{"formula": "C27H22N2O", "sg": "P-1, #2", "case": "under 3 GPa pressure", "expt.": "C27H22N2O (P-1) at ambient pressure: volume = 9.21 Å³/atom (110 K, diffraction)", "xc": "PET-MAD-S 1.6+D3(BJ) (machine-learned potential)", "volume [Å³/atom]": 7.7}
{"formula": "Ga1 In2 Se2 Te1", "sg": "Cm, #8", "xc": "PET-OMat-S+D3(BJ) (machine-learned potential)", "lowest optical phonon at the zone centre (negative if imaginary) [cm⁻¹]": 36.02}
{"formula": "Al3 Pu1", "sg": "Pm-3m, #221", "case": "(001) in-plane biaxial strain of +4.5%", "xc": "HSE03", "remark": "doubtful: the cells may be in different spin or electronic states, so their differences needn't come from the stated change", "density of states within about 0.4 eV of the Fermi level [states/eV per atom]": 0.365}
{"formula": "B-type Y2O3", "case": "under 5 GPa pressure", "xc": "DFT-PBEsol", "remark": "doubtful", "hole mass (harmonic mean over directions) [m_e]": 1.335}
{"formula": "C4H9NO2Se", "sg": "P-1, #2", "case": "uniaxially strained by +1% along [010]", "xc": "HSE06+BSE", "binding energy of the lowest direct exciton [eV]": 2.039, "energy of the lowest bright exciton [eV]": 4.230, "refractive index at 589 nm with excitons": 1.829}
{"formula": "Ba5 Hf4 O13", "sg": "I4/mmm, #139", "case": "uniaxially strained by -2% along [001]", "xc": "DFT-PBEsol", "electron effective mass [m_e]": 0.48}
{"formula": "SrCu2Se4", "sg": "I41/a", "xc": "hybrid DFT (HSE06)", "remark": "doubtful: it includes the strain energy of another functional's geometry", "formation energy [eV/atom]": -0.63}
{"formula": "ScAgCu2F8", "sg": "I-4", "case": "+3.6% biaxial strain in the (001) plane", "xc": "PBE0", "largest spin moment on one atom [μB]": 0.847}
{"formula": "Al1 Cu1 Ir1 Ni1", "sg": "Pmmm, #47", "xc": "DFT (r2SCAN)", "bulk modulus [GPa]": 221}
{"formula": "Al6 Cu1 Ru2", "sg": "Immm, #71", "xc": "MACE-MPA-0 (machine-learned potential)", "shear modulus (Hill average) [GPa]": 35.44, "Young's modulus (Hill average) [GPa]": 95.36, "Poisson's ratio (Hill average)": 0.345, "longitudinal speed of sound in a polycrystal [km/s]": 5.625, "transverse speed of sound in a polycrystal [km/s]": 2.734, "elastic Debye temperature [K]": 358.2}
{"formula": "beta-Li3TaO4", "sg": "C2/c", "case": "-3% uniaxial strain along [100], other dimensions held", "expt.": "unstrained Li3TaO4 (C2/c): smallest direct gap = 4.85 eV (diffuse reflectance)", "xc": "DFT-PBEsol", "calculated smallest direct gap [eV]": 4.526}
{"formula": "Pb3 Si3 Sn2", "sg": "Amm2, #38", "xc": "WC", "density of states within about 0.2 eV of the Fermi level [states/eV per atom]": 0.144}
{"formula": "Ag1 Al1 Mg1 Se3", "sg": "Cm, #8", "xc": "rSCAN", "electron effective mass [m_e]": 0.18}
{"formula": "scheelite-type LaAsO4", "xc": "MACE-MPA-0 (machine-learned potential)", "volume [Å³/atom]": 13.7}
{"formula": "C6 V5", "sg": "Cmmm, #65", "case": "in the unit cell of V5B6", "xc": "DFT-PBEsol", "density of states within about 0.4 eV of the Fermi level [states/eV per atom]": 0.563}
{"formula": "Co6Pd5Ni", "sg": "Immm", "xc": "DFT (r2SCAN)", "calculated band gap [eV]": 0.00}
{"formula": "Ca2 Hf1 N3 P1 Sn1", "sg": "Pm, #6", "xc": "DFT-PBEsol", "formation energy [eV/atom]": -0.89}
{"formula": "fcc Ir", "sg": "Fm-3m, #225", "case": "(110) in-plane biaxial strain of -3%", "xc": "MS2", "density of states within about 0.2 eV of the Fermi level [states/eV per atom]": 0.835, "mean Fermi velocity [10⁵ m/s]": 8.307, "energy relative to the unstrained cell [meV/atom]": 72.95, "mean in-plane stress, positive in tension [GPa]": -29.04}
{"formula": "Au1 Cs5 O2 Te1", "sg": "P4/mmm, #123", "case": "uniaxially strained by -1.5% along [001]", "xc": "DFT-PBEsol", "volume [Å³/atom]": 37.4}
{"formula": "C26H26Cl2N2S3", "sg": "P-1, #2", "xc": "rVV10", "remark": "doubtful", "hole mass (harmonic mean over directions) [m_e]": 6.279}
{"formula": "ordered RhI2.5Br0.5", "sg": "Cm, #8", "xc": "DFT (LDA)", "formation energy [eV/atom]": -0.70}
{"formula": "Co4 Ir2 Mo1 Ta1", "sg": "Cmmm, #65", "case": "uniaxially strained by -1.5% along [001]", "xc": "PET-OMat-S (machine-learned potential)", "volume [Å³/atom]": 12.9}
{"formula": "D019 Fe3Ge", "sg": "P63/mmc", "expt.": "volume = 12.21 Å³/atom (diffraction)", "xc": "DFT-PBEsol", "volume [Å³/atom]": 11.5}
{"formula": "S4 Se1 Ti1", "sg": "P2/m, #10", "case": "(100) in-plane biaxial strain of -1.2%", "xc": "rev-vdW-DF2", "onset of strong absorption (10 per μm) [eV]": 0.958, "reflectance at 589 nm [%]": 40.87, "refractive index at 589 nm": 3.534, "extinction coefficient at 589 nm": 1.830, "refractive index at 193 nm": 0.681, "extinction coefficient at 193 nm": 1.758}